Cu<sub>2</sub>Ir (P-3m1), neutral N interstitial defect, under -1.5% of biaxial strain in the (0001) plane ({111} on the underlying cubic axes), 27-atom cell; vdW-DF2; D(E) averaged from about 0.4 eV below to about 0.4 eV above E<sub>F</sub> 0.598 states/eV per atom
AlGaSb<sub>2</sub> (R3m), Cd-on-Ga substitution, 1 in 7; PBE; substitution energy 0.67 eV
Al<sub>2</sub>NbTi<sub>3</sub>C<sub>2</sub> (P3m1); PBE; E<sub>f</sub> -0.72 eV atom⁻¹
zinc-blende MgSe; PW91; computed direct band gap 2.651 eV [experiment: band gap = 4.05 eV (zinc blende, 300 K)]
Ga2SeS (R3m); LDA; E<sub>f</sub> -0.66 eV atom⁻¹
Cd10SeSTe8 (Pm); PET-OMAD-S (machine-learned potential); mean atomic volume 32.6 Å3/atom
Ge<sub>5</sub>C (I-4m2), Ga-on-C substitution, 1 in 5; GFN1-xTB (tight binding); D(E) averaged from about 0.4 eV below to about 0.4 eV above E<sub>F</sub> 0.155 states/eV per atom
Cd<sub>2</sub>MgO<sub>3</sub> (P-3m1); PBEsol; computed direct band gap 0.609 eV
akimotoite (MgSiO<sub>3</sub>) (R-3); HSEsol; computed direct band gap 8.448 eV [experiment: MgSiO3 (enstatite, Pbca): band gap = 8.8 eV (300 K, normal-incidence specular reflectance)]
Li<sub>5</sub>NCl<sub>2</sub> (R-3m); r2SCAN+D3(BJ); computed bandgap 2.52 eV
fcc Ag, (001) surface, 6.1 Å film; vdW-DF; D(E) averaged from about 0.2 eV below to about 0.2 eV above E<sub>F</sub> 0.380 states/eV per atom
GaIn<sub>3</sub>O<sub>6</sub> (R3), W-on-In substitution (site 3 of 3), 1 in 12; LDA; cell spin magnetic moment 1 μ_B; largest on-site spin moment 0.349 μ_B
Al<sub>3</sub>Ga<sub>4</sub>Sb<sub>7</sub> (Cm), As-on-Sb substitution (site 1 of 7), 1 in 21; MACE-MPA-0 (machine-learned potential); substitution energy -0.43 eV
Mo<sub>2</sub>WTa<sub>2</sub> (C2/m); PBE; minimum interatomic distance 2.749 Å
InGa3AlAs5 (Cm), neutral Ga interstitial, 30-atom cell; r2SCAN0 (remark: doubtful); cell spin magnetic moment 0.000 μ_B; largest on-site spin moment 0.000 μ_B
Ga<sub>4</sub>SeS<sub>3</sub> (Cm); MACE-MPA-0+D3(BJ) (machine-learned potential); mean atomic volume 22.9 Å3/atom
W2TeSSe2 (Pm); r2SCAN+rVV10; direction-averaged hole mass m<sub>h</sub> (harmonic mean) 0.891 m_0; ΔE<sub>mix</sub> vs. Pm WSSe and Pm WTeSe 13.98 meV per atom
C40 NbSi<sub>2</sub> (P6<sub>2</sub>22), (0001) surface, 6.6 Å film; PBEsol; γ<sub>surf</sub> 2.51 J m-2
RuNiGeSi (P21/m), (001) surface, 6.5 Å film; PBE; D(E) averaged from about 0.2 eV below to about 0.2 eV above E<sub>F</sub> 0.454 states/eV per atom
WMoS4 (P-6m2), I substituting for S (next to 3 W), 1 in 16; rev-vdW-DF2; computed maximum gap around the Fermi energy 0.586 eV; computed energy of the lowest unoccupied state relative to the highest occupied state 0.000 eV [experiment: undoped WMoS4 (alloy, P63/mmc): band gap = 1.4 eV (photoluminescence at ambient conditions)]
MgPbSeTe (R3m), (11-20) surface, 6.4 Å film; PBE; average nearest-neighbor distance 2.752 Å; film thickness t from the outermost nuclear positions 4.508 Å; minimum interatomic distance 2.507 Å
O3-NaScO2 (R-3m), (11-20) surface, 7.9 Å film; PBEsol; ionisation energy 4.46 eV
ThOSe (P4/nmm), (100) surface, 4.0 Å film; r2SCAN+rVV10; conduction band minimum below the vacuum level 3.13 eV
Mo<sub>4</sub>W<sub>3</sub> (R3m), Cr-on-W substitution (next to 4 Mo and 4 W), 1 in 12; TPSS; D(E) averaged from about 0.4 eV below to about 0.4 eV above E<sub>F</sub> 0.574 states/eV per atom